Task: estimate the rev-vdW-DF2 result for the (001) face of W-Mo compound W₃Mo₂ (space group C2/m) (5.0 Å slab).
Answer: workfunction 4.1 eV

Q: What does r2SCAN0 give for a neutral S vacancy (site 4 of 4) in SiGe₃S₄Se₄ (space group P1) (cell size N_atoms = 36)?
A: The calculated widest band gap in the vicinity of the Fermi level is 2.845 eV and the calculated electronic gap between occupied and empty levels is 2.845 eV.

Task: estimate the r2SCAN result for the (100) face of barium monosilicide (BaSi) (space group Cmcm) (4.9 Å slab).
Answer: surface energy γ 0.7 J m⁻²

Task: estimate the PBE result for the (100) face of copper indium aluminum oxide Cu₃In₂AlO₆ (space group C2/m) (21.4 Å slab).
Answer: calculated band gap 0.2 eV

Q: What does LDA give for a 2D slab of ZnCdCl₂Br₂ (space group Cm) (N = 2 layers)?
A: The cleavage energy is 0.1 J m⁻².

Task: estimate the PBE result for the (010) surface of SrZn2Si2 (space group Imm2) (8.9 Å film).
Answer: surface energy γ 0.6 J m⁻²

Task: estimate the rev-vdW-DF2 result for Zr3CN2 (space group Immm).
Answer: density of states N(E) averaged over approximately E_F ± 0.4 eV 0.283 states/eV per atom

Q: What does r2SCAN give for a neutral O vacancy (site 2 of 3) in Si₃GeO₈ (space group Cmmm) (24-atom cell, chemical potentials of the pure elements)?
A: The defect formation enthalpy ΔH_f is 5.3 eV.

When ZrO2 (Pca21) is measured, the volume is 11.28 Å³/atom (diffraction).
Task: estimate the PBE result for zirconium oxide (ZrO₂) (space group Pca2₁).
Answer: volume per atom 12 Å³ per atom

Task: estimate the PBEsol result for the (112̄0) face of niobium hemicarbide (Nb₂C) (space group P3̄m1) (7.8 Å slab).
Answer: density of states N(E) averaged over approximately E_F ± 0.2 eV 0.622 states/eV per atom

Task: estimate the PET-OMat-S (machine-learned potential) result for the Ru-Co compound RuCo₆ (space group C2/m).
Answer: Voigt–Reuss–Hill shear modulus 93.20 GPa and Hill Young's modulus E_H 233.0 GPa

Q: What does PBEsol give for the Ni-Ag-Cu compound NiAgCu₂ (space group P4mm)?
A: The lowest zone-center optical phonon frequency (negative if imaginary) is 116.0 cm⁻¹.

Task: estimate the r2SCAN result for GePb2SiC3Sn (space group Pmm2).
Answer: density of states N(E) averaged over approximately E_F ± 0.4 eV 0.052 states/eV per atom and enthalpy of mixing ΔH_mix from the Pmm2 end members GeSi₃C₃Sn and GePb₃C₃Sn 64.46 meV/atom

Task: estimate the LDA (VWN) result for NbSe2 (space group P63/mmc).
Answer: density of states N(E) averaged over approximately E_F ± 0.2 eV 0.859 states/eV per atom

Task: estimate the PET-MAD-S 1.6 (machine-learned potential) result for the (110) face of K-Rb-Au compound KRbAu₂ (space group Fm3̄m) (5.8 Å slab).
Answer: surface energy γ 0.2 J m⁻²

Q: What does PBE give for TiZrSrBaO₆ (space group F4̄3m) (remark: doubtful)?
A: The hole effective mass m_h* harmonically averaged over directions is 1.175 mₑ.

Task: estimate the PBE result for a neutral Rh-on-Y antisite defect in Y-Rh compound YRh₂ (space group Fd3̄m) (supercell size: 24 atoms, chemical potential limit: Rh-rich) (remark: doubtful: it includes the strain energy of another functional's geometry).
Answer: defect formation enthalpy ΔH_f 0.1 eV

Q: What does r2SCAN+rVV10 give for a neutral B vacancy (site 1 of 2) in rhenium ruthenium boride ReRuB₄ (space group P6̄m2) (24-atom cell, chemical potentials of the pure elements) (remark: doubtful: it includes the strain energy of another functional's geometry)?
A: The defect formation enthalpy ΔH_f is 2.4 eV.

Experiment gives GaTe0.5Se0.5 (alloy, monoclinic, C2/m) a band gap of 1.8 eV (nanostructure, photoluminescence).
Task: estimate the PBE+D3(BJ) result for Ga₂TeSe (space group P3̄m1).
Answer: calculated band gap 0.4 eV

Task: estimate the LDA (VWN) result for NbMo2 (space group P-3m1) (under +2.4% of biaxial strain in the (0001) plane ({111} on the underlying cubic axes)).
Answer: density of states N(E) averaged over approximately E_F ± 0.4 eV 0.584 states/eV per atom

Task: estimate the PBE result for the (11-20) surface of GaAlNAs (space group P3m1) (5.3 Å film) (remark: doubtful: it includes the strain energy of another functional's geometry).
Answer: surface energy γ 0.5 J m⁻²

Q: What does MACE-MPA-0+D3(BJ) (machine-learned potential) give for a 2D slab of Sb₄S₃Te₃ (space group Cm) (number of layers: 1)?
A: The cleavage energy is 0.5 J m⁻².

Q: What does PBE+D3(BJ) give for Cl substituting for Se (site 4 of 4) in Ga2SeS (space group P3m1) (1 in 12)?
A: The calculated electronic gap between occupied and empty levels is 0.000 eV.

Q: What does r2SCAN+D3(BJ)-ATM give for Sb-site Si (site 3 of 4) in a sheet of Sb₆SSe₄Te₄ (x_Si = 16.7%) (remark: doubtful)?
A: The net spin magnetisation per cell is 1 Bohr magnetons.

Q: What does PBE+D3(BJ) give for the (112̄0) face of AlB₂P₂As (space group P3m1) (3.5 Å slab) (remark: doubtful: it includes the strain energy of another functional's geometry)?
A: The surface energy γ is 1.0 J m⁻².

In experiments on bulk TaSi2 (P6222), the band gap is 0 eV (a metal, no gap).
Task: estimate the LDA result for the (0001) face of hexagonal tantalum disilicide (11.0 Å slab).
Answer: calculated band gap 0.0 eV

Experiment gives bulk Si (Fd-3m) a band gap of 1.09 eV (300 K, thermal gap).
Q: What does HSE06@PBE give for the (110) surface of diamond cubic Si (space group Fd-3m) (15.4 Å film, hydrogen-capped)?
A: The calculated band gap is 1.5 eV.

Task: estimate the PBE result for the (11-20) surface of La2CoNi (space group R3m) (6.0 Å film) (remark: doubtful: the cell's symmetry or starting geometry may have kept it from a lower structure).
Answer: workfunction 3.1 eV

Q: What does WC give for the (010) face of strontium arsenide Sr₃As₄ (space group Fdd2) (13.3 Å slab)?
A: The calculated lowest direct bandgap is 0.729 eV.

Q: What does PBE give for Ta-site Sb in a sheet of tantalum tungsten selenide TaWSe₄ (x_Sb = 25%) (remark: doubtful: the average over energy may be far from the value at the Fermi level itself, and can even change the other way)?
A: The density of states N(E) averaged over approximately E_F ± 0.4 eV is 0.296 states/eV per atom.

Q: What does PBE give for the (001) face of barium silver tin sulfide BaAg₂SnS₄ (space group I222) (8.3 Å slab)?
A: The E_vac − E_VBM is 5.3 eV.

Task: estimate the PBEsol result for L12 lanthanum tristannide (space group Pm3̄m) (remark: doubtful).
Answer: average electron speed at the Fermi level 5.910 10⁵ m/s